Calculated properties

Formula	Space group	Case	Functional	Volume [Å³ per atom]	lab value
ThIrZn	P-62m, #189	-	PBEsol	20	-
CuGaO2	Cmc21, #36	under 2.5 GPa pressure	LDA	11	CuGaO2 (R-3m) at ambient pressure: volume = 11.32 Å³/atom (diffraction)
LuAuGe	P63mc	-0.75% uniaxial strain along [11-20]	AM05	20	unstrained LuAuGe (P63mc): volume = 19.68 Å³/atom (diffraction)
MoVSe4	P-6m2, #187	-2.25% (0001) biaxial strain	rev-vdW-DF2	20	-
ordered In0.25Ga0.75Te	P3m1, #156	-	PBE+D3(BJ)	31	-
GeSb2S4	R3m, #160	+4.5% [11-20] uniaxial strain	LDA	22	-
AgPdCuBi	P3m1	-	PBEsol	18	-
AlW	P3m1, #156	-	PET-OMAD-S (machine-learned potential)	16	-